Calculated properties

| Formula | Space group | System | Method | Remark | Result | measured |
|---|---|---|---|---|---|---|
| Nb3SnK2O9 | Pmm2 | - | DFT (r2SCAN) | - | D_calc 5.23 g cm⁻³; E_compound − E_competing phases 60 meV/atom; crystal binding energy relative to isolated atoms 5.89 eV atom⁻¹; density of states at the Fermi level 0.19 per eV per atom | - |
| VNaCl6 | C2/c | (1 0 -2)-oriented surface | r2SCAN+rVV10 | perhaps lowered by a distortion | surface energy per unit area 0.25 J m-2 | - |
| Ag2CuO4 | P21/c | - | r2SCAN+U | - | E_compound − E_competing phases 31 meV/atom | - |
| Ag2KSbS4 | I-42m | (1 0 1)-oriented surface | DFT (r2SCAN) | perhaps lowered by a distortion | surface energy per unit area 0.22 J m-2 | - |
| LiY2NCl2 | P-3m1 | - | r2SCAN+D4 | - | net magnetization 0.00 Bohr magnetons per atom | - |
| monoclinic NiNaO2 | - | - | r2SCAN+U | - | mean atomic volume 9.8 Å³ per atom | volume 9.98 Å³/atom (diffraction) |
| SrAuAl4 | Cmcm | (011) surface | DFT (r2SCAN) | - | vacuum work function 3.36 eV | - |
| AgPt2HfLi2 | P4/mmm | - | DFT (PBEsol) | - | mean atomic volume 15.4 Å³ per atom | - |
| Bi2BaLi6Te | R3m | temperature: 600, bands: hse06, carriers: electrons, doping: 19 | AMSET without the carriers' screening of phonons (r2SCAN's bands fitted to HSE06's, with spin-orbit coupling) | - | S (AMSET, n_e = 10¹⁹ cm⁻³, T = 600 K) -364 μV/K; maximum n-type power factor at 600 K (AMSET) 13.5 μW/(cm K²); maximum n-type power factor along the best axis at 600 K (AMSET) 19.8 μW/(cm K²); best-to-worst-axis S²σ ratio at 600 K from AMSET, at the electron concentration that maximizes the best-axis S²σ 13.2; maximum n-type thermoelectric figure of merit at 600 K for an assumed κ_L 0.52 | - |
| Y5LaCa2Te8 | C2/m | - | r2SCAN+rVV10 | - | net magnetization 0.00 Bohr magnetons per atom | - |
| SrZr2N3 | P-3m1 | - | r2SCAN+rVV10, for the best-conducting or the mean polarisation | - | ħω_p of the lowest plasmon (most conductive polarisation or polarisation average) 1.78 eV | - |
| ScGaN2 | Pmc21 | - | DFT (r2SCAN) | - | ε_s 12.3 | - |